Within AM05, ZnMnLa₂As₂S₂ in #115 is found to have a highest spin magnetic moment among all atomic sites of 3.920 μ_B. Within hybrid DFT (HSE06), AlGa₂Sb₃ in #22 is found to have a density of states within about 0.2 eV of the Fermi energy of 0.312 states/eV per atom. CuPt-ordered Ga₂PAs in #160 was studied in GLLB-SC, where its direction-averaged hole mass m_h (harmonic mean) equals 0.180 m0. Within DFT-PBEsol, NiMn₇ in #229 is found to have a magnetic moment per atom of 0.39 μ_B/atom. When Y2O3 (Ia-3) at ambient pressure is measured, the volume is 14.87 Å³/atom (diffraction). Within DFT-PBEsol, Gd2S3-type Y₂O₃ (external pressure of 2.5 GPa) is found to have a cell volume per atom of 12.3 Å³/atom. Y2H2BrI3 in P-3m1 (P-3m1 order with 20% unlike pairs) was studied in rev-vdW-DF2, where its energy relative to the P3m1 ordering with 20% unlike pairs equals 0.074 meV atom⁻¹. Within DFT (r2SCAN), ZnNi₂Co in #99 is found to have a density of states within about 0.2 eV of the Fermi energy of 0.697 states/eV per atom, an average Fermi velocity of 3.283 10⁵ m/s, a spin polarization near the Fermi level of -53.10 % and a highest spin magnetic moment among all atomic sites of 1.827 μ_B. Al₅CuNi₂Co₂ in #10 was studied in SG4, where its cell volume per atom equals 11.8 Å³/atom. C₅FeO₅ in #15 (external pressure of 6 GPa) was studied in rVV10 (remark: doubtful), where its direction-averaged hole mass m_h (harmonic mean) equals 3.178 m0. Within AM05, Cu₄ZrLi in #216 (remark: doubtful: it includes the strain energy of another functional's geometry) is found to have a formation energy from the elements of -0.10 eV/atom. Within DFT (r2SCAN), Pt₄Rb₂SeS₅ in #8 is found to have a cell volume per atom of 24.9 Å³/atom. Sn₄Pt₂Mg₃ in #12 was studied in DFT (r2SCAN), where its cell volume per atom equals 20.9 Å³/atom. SnAl₂BaO₆ in #148 was studied in HLE16 (remark: doubtful), where its direction-averaged hole mass m_h (harmonic mean) equals 2.606 m0. RuTa in #123 (+1% (100) biaxial strain) was studied in WC, where its density of states within about 0.2 eV of the Fermi energy equals 1.018 states/eV per atom and its average Fermi velocity equals 4.803 10⁵ m/s. Within AM05, Ag₅HCl₄ in #139 (remark: doubtful: it includes the strain energy of another functional's geometry) is found to have a formation energy from the elements of -0.17 eV/atom. GaInAg₄B₂S₈ in #5 was studied in mBJ, where its direction-averaged hole mass m_h (harmonic mean) equals 1.522 m0. ScCd₂CuTe₄ in #5 was studied in hybrid DFT (HSE06), where its total-energy difference E − E(ordered I-42m) equals -2.288 meV atom⁻¹. MnNaCs₂H₆ in #164 (biaxially strained by +3% in the (0001) plane, cell otherwise fixed) was studied in hybrid DFT (HSE06), where its magnetic moment per atom equals 0.20 μ_B/atom. TiPd2Co in P4/mmm was studied in SCAN+rVV10, where its magnetic moment per atom equals 0.21 μ_B/atom. Within PET-MAD-S 1.6 (machine-learned potential), LiAg2BiSe4 in I-4 is found to have a compression modulus of 35 GPa. Within r2SCAN+rVV10, PtReSe₂Te₂ in #164 is found to have a calculated band-gap energy of 0.00 eV. CuInO in #67 (external pressure of 5 GPa) was studied in optB88-vdW, where its calculated band-gap energy equals 0.00 eV. Within DFT (r2SCAN), MnPt₃Fe₄ in #47 is found to have a magnetic moment per atom of 2.18 μ_B/atom. Cu₄AgCo₃ in #8 (+1.12% shear deformation between [100] and [010]) was studied in DFT-PBEsol, where its density of states within about 0.2 eV of the Fermi energy equals 0.873 states/eV per atom, its spin polarization near the Fermi level equals -58.07 %, its highest spin magnetic moment among all atomic sites equals 1.654 μ_B, its energy difference ΔE with respect to the unstrained lattice equals 0.209 meV atom⁻¹ and its shear stress equals 0.505 GPa. MnH2 in I4/mmm (at 10 GPa) was studied in rVV10 (remark: not the ground state), where its density of states within about 0.4 eV of the Fermi energy equals 0.888 states/eV per atom and its highest spin magnetic moment among all atomic sites equals 0.000 μ_B. Within MS0, Cs4CdSc2Cl12 in R-3m is found to have a cell volume per atom of 30.6 Å³/atom. Within DFT (r2SCAN), CrCuTe₂ in #166 (external pressure of 8 GPa) (remark: doubtful: it relaxed to a cell whose proportions differ from the given one's by over 8%) is found to have a cell volume per atom of 23.9 Å³/atom. Within LAK, pyrite PtN₂ (uniaxially strained by +1% along [001]) is found to have a CBM effective mass of 0.59 m0. In₃Cd₂ZnV in #12 was studied in optB86b-vdW, where its density of states within about 0.2 eV of the Fermi energy equals 0.398 states/eV per atom. Cu₂HPO₄ in #1 was studied in DFT-PBEsol (remark: doubtful), where its direction-averaged hole mass m_h (harmonic mean) equals 3.004 m0. Within hybrid DFT (HSE06), Ta₇CaO₉ in #123 is found to have a C33 of 416.8 GPa, a C44 of 77.24 GPa, an isotropic Poisson ratio (VRH) of 0.275, a polycrystalline longitudinal sound velocity of 6.013 km s⁻¹, an aggregate shear-wave velocity V_S of 3.351 km s⁻¹ and an elastic-constant Debye temperature T_D of 479.2 K. Fe₉Hf₂Sc in #166 (uniaxially strained by -1.5% along [0001]) was studied in DFT (r2SCAN), where its density of states within about 0.4 eV of the Fermi energy equals 0.562 states/eV per atom, its spin polarization near the Fermi level equals -7.02 % and its highest spin magnetic moment among all atomic sites equals 2.456 μ_B.